{"formula": "Ga2AlN3", "sg": "P3m1", "case": "+1.5% uniaxial strain along [11-20]", "xc": "CHGNet 0.3.0 (machine-learned potential)", "volume per atom [Å³/atom]": 11.4}
{"formula": "cubic perovskite KMnF3", "sg": "Pm-3m", "case": "spins alternating (111) planes", "xc": "PBEsol", "largest local spin magnetic moment μ_spin [μB]": 4.070, "ΔE vs. FM start [meV per Mn atom]": -87.38, "observed": "KMnF3 (perovskite, Pm-3m): ordered moment = 5.1 μB (for Mn, neutron diffraction)"}
{"formula": "ordered AlAs0.5Sb0.5", "sg": "R3m", "case": "-2% biaxial strain in the (11-20) plane", "xc": "PBE", "remark": "without LO-TO splitting", "ω_max(Γ) [1/cm]": 361}
{"formula": "In5PdSn2", "sg": "Pmm2", "xc": "PBE", "D_calc [g/cm³]": 7.603, "nearest-neighbor distance averaged over all atoms [Å]": 2.996, "lattice parameter a [Å]": 5.014, "c-axis length [Å]": 4.530, "mean distance between the indium site and the 12 closest atoms [Å]": 3.322}
{"formula": "La2O3 (lanthanum(III) oxide)", "sg": "P6/mmm", "case": "+2% biaxial strain in the (0001) plane, other dimensions held", "xc": "PBE", "strain energy per atom [meV atom⁻¹]": 10.53, "mean in-plane stress (negative in compression) [GPa]": 3.480}
{"formula": "PtS4Ta", "sg": "P2/m", "xc": "r2SCAN+D3(BJ)", "density of states within about 0.2 eV of the Fermi energy [states/eV per atom]": 0.543}
{"formula": "CoGe2Ni2PtSi2", "sg": "Pm", "case": "-0.5% biaxial strain in the (010) plane", "xc": "PBEsol", "volume per atom [Å³/atom]": 13.1}
{"formula": "β-disodium disulfide", "xc": "PBE", "theoretical band gap E_g [eV]": 1.25}
{"formula": "γ-Si3N4", "sg": "Fd-3m", "xc": "MACE-MPA-0 (machine-learned potential)", "bulk modulus B_0 [GPa]": 328, "observed": "bulk modulus = 290 GPa (cubic spinel (gamma), powder)"}
{"formula": "VAl2P3O12", "sg": "C2", "xc": "r2SCAN", "net magnetization [μB per atom]": 0.11}
{"formula": "AgBiBrP", "sg": "Pm", "case": "at 1.5 GPa", "xc": "LAK", "density of states within about 0.2 eV of the Fermi energy [states/eV per atom]": 0.234}
{"formula": "AlCoCuPt", "sg": "P4mm", "xc": "PBE", "Fermi-surface average of v_F [10⁵ m/s]": 2.741, "spin polarization near the Fermi level [%]": -43.29, "largest local spin magnetic moment μ_spin [μB]": 1.017, "orientationally averaged unscreened plasma frequency [eV]": 4.429, "Drude plasma frequency for light polarized in the basal plane [eV]": 4.603, "c-axis Drude plasma frequency [eV]": 4.059}